Computed values

| Compound | Symmetry | Theory | Mean atomic volume [A^3/atom] | experiment |
|---|---|---|---|---|
| SnS (stannous sulfide) | Pnma | HSEsol | 24 | volume 24.54 Å³/atom (diffraction) |
| LiVCl6 (lithium vanadium chloride) | R-3 | r2SCAN+rVV10 | 21 | - |
| ScNi2B2C (scandium nickel borocarbide) | P4/mmm | DFT-r2SCAN | 10 | - |
| AgMg2AlSe4 (silver magnesium aluminum selenide) | I-42m | r2SCAN+rVV10 | 25 | - |
| ScBeSi (scandium beryllium silicide) | P63/mmc | DFT-r2SCAN | 15 | - |
| CaCo2Ni2 | I4/mmm | DFT-r2SCAN | 15 | - |
| Ba5Ni6O12 | P1 | r2SCAN+U | 16 | - |
| In2Ga2Hf5O16 | C2/m | DFT-r2SCAN | 13 | - |
| Ca6Ta7N14 (calcium tantalum nitride) | P-1 | DFT-r2SCAN | 12 | - |
| β-magnesium molybdate | C2/m | DFT-r2SCAN | 13 | volume 13.23 Å³/atom (293 K, diffraction) |
| LiCa7Y2BiS4F16 | I4mm | r2SCAN+rVV10 | 15 | - |
| intermetallic TaNb6Al | R-3m | DFT-r2SCAN | 18 | - |
| ZnTi2N3 (zinc titanium nitride) | R3m | DFT-r2SCAN | 10 | - |
| Cu2In2SnS5 | P1 | optB86b-vdW | 22 | - |
| LiRu7Rh4 | P-6m2 | DFT-r2SCAN | 14 | - |
| Ti4B2C2O | P63/mmc | DFT-r2SCAN | 10 | - |